Computed values

formula  space group  case  theory  average volume per atom [Å³ per atom]  measured
AuCuAg<sub>2</sub>Sb<sub>2</sub>  P-4m2  -  r2SCAN  20.1  -
YCa<sub>2</sub>S<sub>3</sub>  P-3m1  +3% uniaxial strain along [0001]  r2SCAN+D3(BJ)  22.1  -
AlInO<sub>3</sub>  R3m  +1.5% uniaxial strain along [11-20]  r2SCAN+rVV10  10.9  -
InGa5NPSb4  Pmm2  -  HSE06  24.6  -
coloradoite (HgTe)  -  at 2 GPa  BLYP  37.0  HgTe (F-43m) at ambient pressure: volume 34.01 Å³/atom (diffraction)
SnLi<sub>2</sub>GeS<sub>4</sub>  I-42m  -  PBEsol  19.7  -
HgCuAuSiS<sub>4</sub>  I-4  -  HSE06  20.7  -
Ti<sub>4</sub>Hf<sub>2</sub>CN<sub>3</sub>  C2  -  r2SCAN  12.5  -
hexagonal CdSe  -  -1% biaxial strain in the (10-10) plane  r2SCAN  28.7  unstrained CdSe (P63mc): volume 28.05 Å³/atom (diffraction)
BiIn<sub>4</sub>Sb<sub>2</sub>Se  I-42m  -  LDA  34.2  -
VIr2Rh  P4/mmm  -  HSE06  13.5  -
MoV<sub>2</sub>O<sub>8</sub>  Cmm2  -  CHGNet 0.3.0 (machine-learned potential)  13.7  volume 13.18 Å³/atom (diffraction)